Pd3TlH (space group Pm-3m) was studied in DFT (r2SCAN), where its cell volume per atom equals 14 Å³ per atom.

nitratine (nitrate of soda) was studied in r2SCAN+rVV10, where its cell volume per atom equals 12 Å³ per atom. As measured, it has a volume of 12.69 Å³/atom (diffraction).

Within r2SCAN+rVV10, Nd₄ZnTe₃ (space group Cmmm) is found to have a cell volume per atom of 31 Å³ per atom.

Within r2SCAN+rVV10, TlScZrSe₅ (space group Cmcm) is found to have a cell volume per atom of 25 Å³ per atom.

Ca₆MnO₇(OH) (space group I4mm) was studied in DFT (r2SCAN), where its cell volume per atom equals 13 Å³ per atom.

Within r2SCAN+rVV10, BiSc3Te2 (space group C2/m) is found to have a cell volume per atom of 26 Å³ per atom.

Pb₂MgWO₆ (PMW) (space group Fm3̄m) was studied in hybrid DFT (HSE06), where its cell volume per atom equals 13 Å³ per atom. In experiments on Pb2MgWO6 (Pnma), the volume is 12.90 Å³/atom (diffraction).

Within r2SCAN+rVV10, CdIn₂SiAs₄ (space group I4̄) is found to have a cell volume per atom of 26 Å³ per atom.

Within DFT (r2SCAN), TaWB (space group C2/m) (NSP calculation) is found to have a cell volume per atom of 13 Å³ per atom.

Na₃LaTa₄O₁₂F₂ (space group R3̄m) was studied in DFT (r2SCAN), where its cell volume per atom equals 13 Å³ per atom.

Within r2SCAN+rVV10, tsumoite (bismuth monotelluride) is found to have a cell volume per atom of 35 Å³ per atom. Experimentally, it has a volume of 33.94 Å³/atom (diffraction).

AgSn₇Ge₁₆O₄₈ (space group C2) was studied in DFT (r2SCAN), where its cell volume per atom equals 13 Å³ per atom.